Cs2KAgF6 (Fm-3m): theory against experiment

Volume: calculated: PBEsol 19.29 Å³/atom; PBE+D4 20.42 Å³/atom; PET-MAD-S 1.6 (machine-learned potential) 19.74 Å³/atom; r²SCAN+rVV10 19.03 Å³/atom; WC 19.37 Å³/atom; HSE06 20.1 Å³/atom; HSEsol 19.04 Å³/atom; MACE-MPA-0 (machine-learned potential) 21.22 Å³/atom; r²SCAN 19.53 Å³/atom; SevenNet-0 (machine-learned potential) 20.94 Å³/atom; MS-B86bl 21.6 Å³/atom; PBE 20.79 Å³/atom; OFR2 19.05 Å³/atom | lab: 19.31 Å³/atom (diffraction)
Lattice constant a: calculated: r²SCAN 9.206 Å; PBEsol 9.166 Å | lab: 9.175 Å (cubic)